DFT-PBE run on MgCuO₂ in P-6m2 finished: density of states N(E) averaged over approximately E_F ± 0.2 eV = 0.451 states/eV per atom, average v_F = 2.911 10⁵ m/s, DOS spin polarization near E_F = 9.83 %
PBE+D3(BJ) run on Au2ClI in P4mm finished: calculated density = 9.188 g/cm^3, average nearest-neighbor distance = 2.823 angstrom, lattice parameter along the a axis = 4.069 angstrom, c-axis length = 6.073 angstrom, ⟨d⟩ from the Au site to its 8 NNs = 2.857 angstrom
DFT (LDA) run on CuCo₂CrO₄ in C2/m, (001) in-plane biaxial strain of -1% finished: density of states N(E) averaged over approximately E_F ± 0.2 eV = 0.279 states/eV per atom, DOS spin polarization near E_F = 11.33 %, highest spin magnetic moment among all atomic sites = 3.351 μ_B
PBE+D3(BJ) run on CaSO₄ in F-43m finished: theoretical energy gap = 5.03 eV
PBE+D3(BJ) run on α-PbO2-type MgF₂ finished: volume per atom = 11.1 Å³ per atom [experiment: MgF2 (P42/mnm): volume = 10.88 Å³/atom (diffraction)]
MACE-MPA-0+D3(BJ) (machine-learned potential) run on zinc-blende GaAs in F-43m finished: Voigt–Reuss–Hill shear modulus = 36.71 GPa, Hill-averaged Young's modulus = 94.49 GPa, elastic stiffness c11 = 105.8 GPa, elastic stiffness c12 = 57.88 GPa, elastic stiffness c44 = 48.88 GPa, ν (Hill average) = 0.287 [experiment: shear modulus = 46.6 GPa, Young's modulus = 120 GPa (zincblende), C11 = 118.8 GPa (single crystal, 300 K), C12 = 53.8 GPa (zinc blende, 300 K), C44 = 60 GPa, Poisson's ratio = 0.25]
DFT-PBE run on C-type Lu₂Si₂O₇, in the In₂Si₂O₇ lattice (remark: without LO-TO splitting) finished: highest-frequency Γ mode without LO–TO splitting = 1082 1/cm
r2SCAN+rVV10 run on GeSi3C4 in Pmm2 finished: lattice parameter along the a axis = 2.602 angstrom, lattice parameter b = 2.852 angstrom, c-axis length = 12.23 angstrom, calculated density = 3.749 g/cm^3, average nearest-neighbor distance = 1.868 angstrom
DFT (LDA) run on TaSi2C3 in P3m1, -0.5% biaxial strain in the (0001) plane finished: density of states N(E) averaged over approximately E_F ± 0.2 eV = 0.427 states/eV per atom
SevenNet-l3i5 (machine-learned potential) run on CoSi in P63/mmc finished: volume per atom = 15.2 Å³ per atom
DFT (LDA) run on KMgSb in P4/nmm, (001) in-plane biaxial strain of -2% finished: energy relative to the unstrained structure = 4.581 meV atom⁻¹, average in-plane stress (tensile positive) = -1.266 GPa
PET-OMAD-S (machine-learned potential) run on TiB₁₂C₂ in R-3m finished: formation energy per atom = -0.07 eV per atom
DFT-PBEsol run on LuScAl₂O₆ in P4/mmm finished: theoretical minimum direct band gap = 2.562 eV
DFT (LDA) run on diamond (C), under 1.5 GPa pressure finished: ν (Hill average) = 0.083, longitudinal sound speed in the polycrystalline material = 18.22 km/s, transverse acoustic velocity v_T in polycrystalline form = 12.28 km/s, Debye temperature from elastic wave velocities = 2263 K [experiment: C (diamond, Fd-3m) at ambient pressure: Poisson's ratio = 0.07 (298 K), longitudinal speed of sound = 18.2 km/s (298 K), transverse speed of sound = 12.8 km/s, Debye temperature = 2240 K (from elastic constants)]
DFT-PBEsol run on AuBi₈Sb in C222 finished: density of states N(E) averaged over approximately E_F ± 0.2 eV = 0.577 states/eV per atom
revPBE run on ZrVSiN in R3m finished: density of states N(E) averaged over approximately E_F ± 0.2 eV = 0.625 states/eV per atom, average v_F = 3.294 10⁵ m/s
PET-OMat-S (machine-learned potential) run on ScMgBiSb in P4/nmm finished: bulk elastic modulus = 50 GPa
MACE-MPA-0 (machine-learned potential) run on Ba₂OI₂ in Ibam finished: Voigt–Reuss–Hill shear modulus = 10.24 GPa, Hill-averaged Young's modulus = 26.76 GPa, ν (Hill average) = 0.307, longitudinal sound speed in the polycrystalline material = 2.755 km/s, transverse acoustic velocity v_T in polycrystalline form = 1.453 km/s, Debye temperature from elastic wave velocities = 144.8 K
LAK run on ZrTaSi₂ in Pmc2₁ (remark: doubtful: it includes the strain energy of another functional's geometry) finished: formation energy per atom = -0.61 eV per atom
SevenNet-l3i5 (machine-learned potential) run on LiAu₂ in P-3m1, (0001) in-plane biaxial strain of +2.4% finished: energy relative to the unstrained structure = 12.60 meV atom⁻¹, average in-plane stress (tensile positive) = 4.578 GPa
RPBE run on MgZnO2 in P3m1, +1.6% biaxial strain in the (0001) plane finished: lowest Γ-point phonon frequency excluding acoustic modes (imaginary reported as negative) = 140.6 1/cm
DFT-PBE run on Na₂In₂S₃ in C2/m, under biaxial strain of +1.6% in the (010) plane, other dimensions fixed finished: energy relative to the unstrained structure = 2.272 meV atom⁻¹, average in-plane stress (tensile positive) = 0.996 GPa
DFT (LDA) run on Pb₃MgSnS₅ in I4mm, (100) in-plane biaxial strain of +1% finished: volume per atom = 23.4 Å³ per atom
PBEsol+U run on ZrSi2O6 in C222, on the lattice of GeSi2O6 finished: theoretical minimum direct band gap = 4.541 eV
DFT-PBEsol run on Zn6Te5S in P31m finished: electron band mass = 0.11 m0
SevenNet-l3i5 (machine-learned potential) run on YFe₃ in R-3m, under biaxial strain of -2.4% in the (0001) plane, other dimensions fixed finished: energy relative to the unstrained structure = 12.90 meV atom⁻¹, average in-plane stress (tensile positive) = -5.841 GPa
PBE+D3 run on Se in P3₁21 finished: volume per atom = 25.9 Å³ per atom [experiment: volume = 26.10 Å³/atom (diffraction)]
DFT-PBE run on Pt2Ni2GeSi3 in Pm, -2.4% biaxial strain in the (010) plane, other dimensions held finished: density of states N(E) averaged over approximately E_F ± 0.2 eV = 0.251 states/eV per atom
DFT-PBE run on Pd7Ni2Cu19 in P4/mmm finished: highest spin magnetic moment among all atomic sites = 0.000 μ_B
DFT-PBE run on BiVO₄ in Cmmm finished: density of states N(E) averaged over approximately E_F ± 0.2 eV = 0.103 states/eV per atom
DFT-PBE run on Mg6SnZnSe8 in C2/m, -1% biaxial strain in the (001) plane finished: theoretical minimum direct band gap = 1.404 eV
DFT-PBEsol run on CuAl₃ in C2/m finished: volume per atom = 14.8 Å³ per atom